Calculated properties

- beta-hafnium nitride iodide: r2SCAN+rVV10 calculated direct gap E_g^dir 2.50 eV
- Ca2ScNbO6 (P21/c): r2SCAN E_form -3.42 eV/atom
- O3PbTl4 (R3m, no. 160): r2SCAN calculated VBM–CBM gap 0.60 eV
- BiGdIr (Pnma, no. 62): r2SCAN (remark: the magnetic order is undecided) net magnetic moment μ 0.00 μB per atom
- Li2O6TcW (R3, no. 146): r2SCAN largest local moment 1.55 Bohr magnetons, μ_0M_s 0.00 T, energy advantage of parallel spin alignment over the best alternative arrangement -67 meV per magnetic atom
- VCl3 (P-1), bands: r2scan, kelvin: 600: r2SCAN+DMFT on the frontier bands at 600 K, paramagnetic paramagnetic gap from DMFT on the frontier bands 2.8 eV, screened local moment along a single axis in paramagnetic frontier-band DMFT 2 Bohr magnetons, instantaneous m_loc along one axis (DMFT, frontier bands) 2 Bohr magnetons; vs expt.: VCl3 (R-3): band gap 2.08 eV (film, 1 layer, 4.3 K, scanning tunnelling spectroscopy)
- Ba2NbO6Rh (Cmcm, no. 63), pH: 7: a Pourbaix diagram (r2SCAN, with tabulated energies of ions and oxides) Pourbaix decomposition energy at pH 7 and 1.23 V 0.24 eV/atom, fraction of atoms, not counting oxygen and hydrogen, that pass into solution or the gas phase at pH 7 and a potential of 1.23 V 50 %, V(O-containing solid products)/V(parent) at pH 7, E = 1.23 V 0.5
- AlAsSc4 (I422, no. 97): r2SCAN theoretical density 3.69 g/cm³, decomposition energy ΔE_d (compound minus competing phases) 121 meV/atom, atomisation energy per atom 4.39 eV/atom, DOS at E_F 0.95 per eV per atom
- Cs2Ni3Sb4 (Cmcm, no. 63): r2SCAN E_form -0.24 eV/atom
- BC2CrV2 (Cmcm, no. 63): r2SCAN elastic shear modulus 225 GPa, Young modulus 544 GPa
- Cs2F4Sr (I4/mmm, no. 139), compare: mixture: RPBE E_g (RPBE) 5.64 eV
- cobalt hydroxyphosphate (Cc, no. 9): r2SCAN calculated direct gap E_g^dir 1.37 eV
- BeH4O4Pb (C2, no. 5): r2SCAN+rVV10 V/N 8.8 Å³ per atom
- CaCu2S2 (R3m, no. 160): HSE06 calculated VBM–CBM gap 2.40 eV
- YCo2B6 (Cmmm): PBE V/N 9.2 Å³ per atom
- ordered ZnTe0.25S0.75 (P-43m, no. 215): r2SCAN+rVV10 V/N 21.4 Å³ per atom